DFT results

## NbSSe (P$\bar{6}$m2, no. 187), under biaxial strain of +0.75% in the (0001) plane
PBE+D3(BJ) results
length of lattice vector a: 3.383 Å
unit-cell edge length c: 23.67 Å
density ρ: 5.774 g/cm^3
mean distance to the closest neighbouring atom: 2.532 Å
shortest bond length from Se to its first coordination sphere: 2.584 Å
d$_{max}$ from Se to its first coordination shell: 2.586 Å

## SnPbAg$_2$S$_4$ (C2/m, no. 12), -0.8% [100] uniaxial strain
DFT (PBEsol) results
length of lattice vector a: 12.38 Å
lattice parameter b: 3.882 Å
unit-cell edge length c: 6.827 Å
density ρ: 6.909 g/cm^3
mean distance to the closest neighbouring atom: 2.669 Å
shortest bond length from Ag to its first coordination sphere: 2.624 Å

## SnTi$_2$CaO$_6$ (Fm$\bar{3}$m, no. 225)
DFT (PBEsol) results
length of lattice vector a: 7.749 Å
density ρ: 5.003 g/cm^3
mean distance to the closest neighbouring atom: 2.098 Å

## W$_2$NaO$_6$ (Fm$\bar{3}$m, no. 225)
DFT (PBEsol) results
length of lattice vector a: 7.685 Å
density ρ: 7.122 g/cm^3
mean distance to the closest neighbouring atom: 2.010 Å

## MgCNi$_3$ (Pm$\bar{3}$m, no. 221), under 3 GPa pressure
DFT (PBE) results
length of lattice vector a: 3.798 Å
density ρ: 6.435 g/cm^3
mean distance to the closest neighbouring atom: 2.057 Å
shortest bond length from Ni to its first coordination sphere: 1.899 Å
d$_{max}$ from Ni to its first coordination shell: 1.899 Å
ΔV/V$_0$: -1.651 %
observed: MgCNi3 (cubic antiperovskite, Pm-3m) at ambient pressure: a = 3.811 Å

## TaZrC$_2$ (R$\bar{3}$m, no. 166)
DFT (PBEsol) results
length of lattice vector a: 3.209 Å
unit-cell edge length c: 15.80 Å
density ρ: 10.47 g/cm^3
mean distance to the closest neighbouring atom: 2.254 Å

## In$_2$PSb (P$\bar{4}$m2, no. 115)
DFT (PBE) results
length of lattice vector a: 4.450 Å
unit-cell edge length c: 6.308 Å
density ρ: 5.083 g/cm^3
mean distance to the closest neighbouring atom: 2.685 Å

## ZrHfSe$_4$ (R$\bar{3}$m, no. 166), under biaxial strain of +3% in the (0001) plane
DFT (PBEsol) results
length of lattice vector a: 5.096 Å
unit-cell edge length c: 17.61 Å
density ρ: 7.367 g/cm^3
mean distance to the closest neighbouring atom: 2.643 Å
shortest bond length from Hf to its first coordination sphere: 2.624 Å
d$_{max}$ from Hf to its first coordination shell: 2.955 Å

## Ga2InAlP4 (P3m1), P3m1 order with 40% unlike pairs
DFT (PBEsol) results
length of lattice vector a: 3.915 Å
unit-cell edge length c: 12.93 Å
density ρ: 3.920 g/cm^3
mean distance to the closest neighbouring atom: 2.381 Å

## Cr$_4$AlCuS$_8$ (F$\bar{4}$3m, no. 216), under biaxial strain of +1% in the (111) plane
DFT (PBE) results
length of lattice vector a: 10.00 Å
density ρ: 3.683 g/cm^3
mean distance to the closest neighbouring atom: 2.329 Å
shortest bond length from S to its first coordination sphere: 2.294 Å
d$_{max}$ from S to its first coordination shell: 2.467 Å
strain perpendicular to the (111) plane: -0.752 %
observed: unstrained Cr4AlCuS8 (cubic breathing pyrochlore (A-site ordered spinel), F-43m): a = 9.903 Å (25 K, powder XRD)

## nickeline (NiAs) (P63/mmc)
DFT (PBEsol) results
length of lattice vector a: 3.603 Å
unit-cell edge length c: 4.944 Å
density ρ: 7.984 g/cm^3
mean distance to the closest neighbouring atom: 2.420 Å
observed: a = 3.602, c = 5.009 Å (nickeline), density 7.8 g/cm³ (niccolite, specific gravity)

## Ni$_2$As$_2$VO$_8$ (P2$_1$/c, no. 14)
PBE+U results
length of lattice vector a: 5.990 Å
lattice parameter b: 5.027 Å
unit-cell edge length c: 10.57 Å
conventional unit cell angle β: 92.20 deg